First-principles data

crystal; space group; system; functional; remark; result; expt.
c-sodium tetraselenophosphate; -; -; r2SCAN meta-GGA; -; theoretical band gap 1.54 eV; -
HgZnSTe; R3m, No. 160; -; DFT-LDA; -; "elastic constant C44 15.92 GPa; Poisson's ratio (Hill average) 0.373; longitudinal speed of sound in a polycrystal 3.780 km/s; transverse speed of sound in a polycrystal 1.703 km/s; elastic Debye temperature 194.7 K"; -
TiNb3C2N2; P3m1; -; r2SCAN meta-GGA; -; theoretical band gap 0.00 eV; -
anatase titanium(IV) oxide; I4₁/amd, No. 141; -2% biaxial strain in the (100) plane; DFT (PBEsol); -; electron effective mass 0.54 m_e; unstrained TiO2 (anatase, I41/amd): electron mass 1 m_e (approximate)
InGa2BSb4; P3m1; -; DFT (PBE); without LO-TO splitting; highest zone-center phonon 506 cm-1; -
Sn₃Ge₃Si₄; Imm2, No. 44; -; GFN1-xTB (tight binding); without LO-TO splitting; highest zone-center phonon 399 cm-1; -
ditantalum pentoxide (Ta₂O₅); Cmmm, No. 65; -3.6% biaxial strain in the (001) plane, other dimensions held; DFT-LDA; -; theoretical smallest direct gap 2.608 eV; unstrained Ta2O5 (Amm2): band gap 4.0 eV (powder, diffuse reflectance)
MgZnO₂; P3m1, No. 156; -; HSE06 hybrid DFT; -; theoretical band gap 3.14 eV; MgZnO2 (alloy, P63mc): band gap 4.5 eV (film)